Simulation summary

| crystal | space group | case | method | remark | result | lab value |
|---|---|---|---|---|---|---|
| PbCdBr2I2 | C2/m | - | r2SCAN+D3(BJ) | without LO-TO splitting | top zone-centre optical mode 136 1/cm | - |
| Zn2SiO4 | I-42m | - | rigid-ion Morse (force field) | - | C44 52.48 GPa; ν_VRH 0.382; longitudinal sound velocity vl (polycrystalline) 5.928 km/s; shear sound speed (polycrystalline) 2.587 km/s; ΘD (elastic) 376.6 K | Zn2SiO4 (willemite, R-3): Debye temperature 815 K (298 K, calorimetric, effective value from heat capacity at room temperature) |
| PbSe2 | I4/mcm | pressure: 1.5 GPa | PBEsol | without LO-TO splitting | top zone-centre optical mode 263 1/cm | - |
| SnHg3ZnTe5 | R3m | - | LDA | - | calculated band gap Eg 0.17 eV | - |
| Na2TiCrSe4 | P2/m | - | PBEsol | - | bulk modulus K 51 GPa | - |
| BaHfN2O8 | C2/m | - | PBEsol | - | lowest zone-centre optic mode frequency (negative when imaginary) -77.12 1/cm; relative permittivity εr (electronic contribution, averaged over directions) 3.468; zero-frequency electronic refractive index (directional average) 1.862 | - |
| Zn3In2O6 | R3m | - | BEEF-vdW | - | average volume per atom 13.5 Å3/atom | - |
| TiFeCoSi | F-43m | - | MS-B86bl | - | near-Fermi-level density of states (DOS, window half-width ≈ 0.2 eV) 0.431 states/eV per atom; average Fermi velocity 2.623 10⁵ m/s; spin polarization ratio near the Fermi energy 100 %; maximum atom-resolved spin moment 0.693 Bohr magnetons | - |
| Ni3Si | Fm-3m | - | r2SCAN+rVV10 | doubtful: it includes the strain energy of another functional's geometry | ΔEf -0.38 eV/atom | Ni3Si (β', cubic, Pm-3m): formation enthalpy -35.5 kcal/mol |
| CrNiAuPd | Pmmm | - | BEEF-vdW | - | magnetic moment 0.84 μB/atom | - |
| Mg4OTe3 | R3m | - | r2SCAN | - | lowest zone-centre optic mode frequency (negative when imaginary) -190.4 1/cm; relative permittivity εr (electronic contribution, averaged over directions) 4.927; zero-frequency electronic refractive index (directional average) 2.220 | - |
| GaPOS3 | P1 | uniaxial strain ε = -1.2% along [001] | r2SCAN+rVV10 | - | calculated minimum direct band gap 3.381 eV | - |
| Nb9Fe2Ru | C2/m | - | HSE06 | - | calculated band gap Eg 0.00 eV | - |
| CGeSi3 | R3m | - | r2SCAN | - | calculated band gap Eg 0.00 eV | - |
| TaSi5Mo2Ru4 | I4/mmm | - | LDA | - | average volume per atom 13.2 Å3/atom | - |
| YRhInAl4 | P4/mmm | - | PBEsol | - | ΔEf -0.61 eV/atom | - |
| Rb2LiAlF6 | P-3m1 | - | DD-r2SCANH+SOC | - | calculated band gap Eg 13.25 eV | - |
| LiBeAs | P-6m2 | - | r2SCAN | - | average volume per atom 14.3 Å3/atom | LiBeAs (P4/nmm): volume 14.57 Å³/atom (diffraction) |
| SBr | Aea2 | at 6 GPa | HISS+SOC | - | calculated band gap Eg 2.91 eV | - |
| Mg2In3GaO8 | R-3m | under biaxial strain of -3.6% in the (11-20) plane | PBEsol | - | lowest zone-centre optic mode frequency (negative when imaginary) 78.92 1/cm; relative permittivity εr (electronic contribution, averaged over directions) 3.975; zero-frequency electronic refractive index (directional average) 1.994 | - |
| Cd2Hg3S3Se2 | Imm2 | under biaxial strain of +2.4% in the (001) plane | r2SCAN | without LO-TO splitting | top zone-centre optical mode 256 1/cm | - |
| Ga5P4Sb | Imm2 | - | PET-MAD-S 1.6 (machine-learned potential) | - | lowest zone-centre optic mode frequency (negative when imaginary) 63.07 1/cm | - |
| monoclinic HfO2 | P21/c | +1% biaxial strain in the (010) plane | PBEsol | - | average volume per atom 11.4 Å3/atom | unstrained HfO2 (P21/c): volume 11.53 Å³/atom (diffraction) |
| ZrTiSb2 | R-3m | - | PBEsol | - | near-Fermi-level density of states (DOS, window half-width ≈ 0.2 eV) 0.829 states/eV per atom; average Fermi velocity 3.496 10⁵ m/s; G_VRH 42.21 GPa; Young's modulus E in the Hill approximation 110.8 GPa; C11 154.7 GPa; C12 54.99 GPa | - |